{"compound": "C10H12N2", "space_group": "#2", "method": "r2SCAN+D3(BJ)", "remark": "doubtful: two programs disagree under rVV10", "lattice constant a [Å]": 5.465, "lattice constant b [Å]": 7.830, "experiment": "a = 5.55, b = 7.926, c = 9.992 Å (100 K, X-ray diffraction, on the paper's own axes)"}
{"compound": "Y2SnTe4", "space_group": "Cm", "system": "at 2 GPa", "method": "hybrid DFT (HSE06)", "lattice constant a [Å]": 15.52, "lattice constant b [Å]": 4.327, "lattice constant c [Å]": 7.794, "density [g/cm³]": 5.775, "mean distance to the nearest neighbour [Å]": 2.998, "shortest distance from Y to its first shell of neighbours [Å]": 2.982}
{"compound": "L12 Mn3Ge", "space_group": "#221", "method": "DFT (r2SCAN)", "lattice constant a [Å]": 3.783, "density [g/cm³]": 7.281, "mean distance to the nearest neighbour [Å]": 2.675, "experiment": "a = 3.802 Å (powder, X-ray Rietveld refinement)"}
{"compound": "Ag1 Ni2 Pd6 Sn3", "space_group": "#12", "method": "DFT (r2SCAN)", "lattice constant a [Å]": 9.646, "lattice constant b [Å]": 5.667, "lattice constant c [Å]": 6.847, "density [g/cm³]": 10.83, "mean distance to the nearest neighbour [Å]": 2.750, "β of the conventional cell [°]": 91.32}
{"compound": "Y2TaN3O", "space_group": "Immm", "system": "at 10 GPa", "method": "hybrid DFT (HSE06)", "lattice constant a [Å]": 3.820, "lattice constant b [Å]": 3.918, "lattice constant c [Å]": 12.06, "density [g/cm³]": 7.673, "mean distance to the nearest neighbour [Å]": 2.030, "shortest distance from Y to its first shell of neighbours [Å]": 2.152}
{"compound": "Cd1 Se5 Sn4", "space_group": "#87", "system": "+0.75% (001) biaxial strain", "method": "DFT-PBEsol", "lattice constant a [Å]": 9.365, "lattice constant c [Å]": 5.897, "density [g/cm³]": 6.308, "mean distance to the nearest neighbour [Å]": 2.889, "shortest distance from Sn to its first shell of neighbours [Å]": 2.926, "longest distance from Sn to its first shell of neighbours [Å]": 3.114}
{"compound": "Co3 Cu2 Ni1", "space_group": "#99", "method": "DFT-PBEsol", "lattice constant a [Å]": 2.459, "lattice constant c [Å]": 10.62, "density [g/cm³]": 9.379, "mean distance to the nearest neighbour [Å]": 2.432, "shortest distance from Cu to its first shell of neighbours [Å]": 2.459, "longest distance from Cu to its first shell of neighbours [Å]": 2.536}
{"compound": "Ir1 O8 Ti2 W1", "space_group": "#35", "system": "uniaxial strain ∥ [001]: +1.5%", "method": "DFT (r2SCAN)", "lattice constant a [Å]": 6.583, "lattice constant b [Å]": 6.634, "lattice constant c [Å]": 5.977, "density [g/cm³]": 7.631, "mean distance to the nearest neighbour [Å]": 1.945, "shortest distance from Ti to its first shell of neighbours [Å]": 1.889}
{"compound": "B2 TiRu", "system": "uniaxial strain ∥ [111]: +0.75%", "method": "DFT (r2SCAN)", "lattice constant a [Å]": 3.073, "density [g/cm³]": 8.526, "mean distance to the nearest neighbour [Å]": 2.655, "shortest distance from Ru to its first shell of neighbours [Å]": 2.655, "longest distance from Ru to its first shell of neighbours [Å]": 2.679, "mean transverse strain [%]": -0.240, "experiment": "unstrained TiRu (Pm-3m): a = 3.06 Å"}
{"compound": "C6H3F3", "space_group": "#15", "method": "HSE06+D3", "lattice constant a [Å]": 8.049, "lattice constant b [Å]": 10.83, "lattice constant c [Å]": 7.313, "density [g/cm³]": 1.653, "mean distance to the nearest neighbour [Å]": 1.211, "β of the conventional cell [°]": 123.6, "experiment": "a = 7.424, b = 11.59, c = 7.047 Å (single crystal, 233 K, single-crystal X-ray diffraction, on the paper's own axes)"}
{"compound": "Ag1 Co1 Ni1 Sb4", "space_group": "#12", "system": "+1% (010) biaxial strain", "method": "DFT (r2SCAN)", "lattice constant a [Å]": 18.90, "lattice constant b [Å]": 4.175, "lattice constant c [Å]": 7.420, "density [g/cm³]": 8.151, "mean distance to the nearest neighbour [Å]": 2.641, "shortest distance from Co to its first shell of neighbours [Å]": 2.571}
{"compound": "V1 W7", "space_group": "#123", "method": "DFT (r2SCAN)", "lattice constant a [Å]": 4.447, "lattice constant c [Å]": 6.299, "density [g/cm³]": 17.83, "mean distance to the nearest neighbour [Å]": 2.720}
{"compound": "Fe1 O6 Ru1 Sr2", "space_group": "#12", "system": "uniaxial strain ∥ [100]: -1%", "method": "hybrid DFT (HSE06)", "remark": "doubtful: a label or description may not fit the structure that was computed", "lattice constant a [Å]": 9.601}
{"compound": "InGa5Te3Se3", "space_group": "Cm", "method": "r2SCAN+D3(BJ)", "lattice constant a [Å]": 17.15, "lattice constant b [Å]": 3.968, "lattice constant c [Å]": 10.42, "density [g/cm³]": 5.239, "mean distance to the nearest neighbour [Å]": 2.512, "β of the conventional cell [°]": 104.3}
{"compound": "CuAu-ordered InGaP2", "space_group": "P-4m2", "system": "+2.4% biaxial strain in the (001) plane", "method": "DFT-PBEsol", "lattice constant a [Å]": 4.085, "lattice constant c [Å]": 5.549, "density [g/cm³]": 4.421, "mean distance to the nearest neighbour [Å]": 2.438, "shortest distance from Ga to its first shell of neighbours [Å]": 2.405, "longest distance from Ga to its first shell of neighbours [Å]": 2.405}
{"compound": "Al3 Ni1 Ru1", "space_group": "#65", "method": "DFT (r2SCAN)", "lattice constant a [Å]": 4.230, "lattice constant b [Å]": 14.61, "lattice constant c [Å]": 4.240, "density [g/cm³]": 6.102, "mean distance to the nearest neighbour [Å]": 2.494}
{"compound": "ordered Na0.5Li0.5BC", "space_group": "#187", "method": "DFT (r2SCAN)", "lattice constant a [Å]": 2.774, "lattice constant c [Å]": 30.60, "density [g/cm³]": 2.461, "mean distance to the nearest neighbour [Å]": 1.899, "shortest distance from Li to its first shell of neighbours [Å]": 2.365, "longest distance from Li to its first shell of neighbours [Å]": 2.371}
{"compound": "Ni3 Pt5", "space_group": "#65", "system": "non-spin-polarized", "method": "DFT-PBEsol", "lattice constant a [Å]": 7.366, "lattice constant b [Å]": 7.668, "lattice constant c [Å]": 3.788, "density [g/cm³]": 17.88, "mean distance to the nearest neighbour [Å]": 2.610}
{"compound": "S7 Ta1 Te1 W3", "space_group": "#156", "method": "r2SCAN+D3(BJ)", "lattice constant a [Å]": 3.249, "lattice constant c [Å]": 25.12, "density [g/cm³]": 7.843, "mean distance to the nearest neighbour [Å]": 2.449, "shortest distance from S to its first shell of neighbours [Å]": 2.402, "longest distance from S to its first shell of neighbours [Å]": 2.451}
{"compound": "Ag2 Ge1 S3", "space_group": "#9", "system": "+3% (001) biaxial strain", "method": "DFT-PBEsol", "lattice constant a [Å]": 6.902, "lattice constant b [Å]": 12.46, "lattice constant c [Å]": 6.500, "density [g/cm³]": 4.796, "mean distance to the nearest neighbour [Å]": 2.331, "shortest distance from Ag to its first shell of neighbours [Å]": 2.494, "experiment": "unstrained Ag2 Ge1 S3 (orthorhombic, Cmc21): density = 4.828 g/cm³ (calculated from lattice parameters, X-ray)"}
{"compound": "Mo5 Nb1 W4", "space_group": "#123", "system": "uniaxial strain ∥ [001]: -2%", "method": "DFT (r2SCAN)", "lattice constant a [Å]": 3.188, "lattice constant c [Å]": 15.56, "density [g/cm³]": 13.73, "mean distance to the nearest neighbour [Å]": 2.732, "shortest distance from W to its first shell of neighbours [Å]": 2.725, "longest distance from W to its first shell of neighbours [Å]": 2.742}
{"compound": "Br1 Cl2 Li2 Rb1", "space_group": "#71", "system": "uniaxial strain ∥ [010]: -1.6%", "method": "hybrid DFT (HSE06)", "lattice constant a [Å]": 4.273, "lattice constant b [Å]": 5.323, "lattice constant c [Å]": 13.05, "density [g/cm³]": 2.798, "mean distance to the nearest neighbour [Å]": 2.620, "shortest distance from Rb to its first shell of neighbours [Å]": 3.413}
{"compound": "La4 Ni1 O8", "space_group": "#65", "method": "hybrid DFT (HSE06)", "lattice constant a [Å]": 5.288, "lattice constant b [Å]": 12.69, "lattice constant c [Å]": 5.301, "density [g/cm³]": 6.931, "mean distance to the nearest neighbour [Å]": 2.078}
{"compound": "Ga1 H1 Na1 P1", "space_group": "#186", "method": "DFT (r2SCAN)", "lattice constant a [Å]": 3.834, "lattice constant c [Å]": 10.69, "density [g/cm³]": 3.042, "mean distance to the nearest neighbour [Å]": 2.001}